crystal & symmetry & system & lab value & theory & remark & result \\
\hline
orthorhombic iridium monosilicide & Pnma, No. 62 & (110)-oriented surface, outer planes as cut: Si/Ir2/Si/Si at depths of 0.0/0.5/1.0/1.4 Å, axes: 5.6 × 3.3 × 6.3 Å & IrSi (Pnma): work function = 5.08 eV (photoemission in UHV) & optB88-vdW//rev-vdW-DF2 & not checked against measurements & work function Φ 5.07 eV \\
Al & Fm-3m & La on Al's site at the coherent twin boundary on (111) & - & r²SCAN (VASP) & - & net atomic charge of La from Bader analysis, site nearest the fault plane 0.5 e; minimum La–Al separation for the site nearest the fault plane 2.976 angstrom; off-center displacement of La at the site closest to the fault plane 0.00 angstrom; Bader charge of La far from the fault 0.5 e; shortest La–Al bond length far from the fault 2.969 angstrom; La off-site displacement (far from the fault plane) 0.00 angstrom \\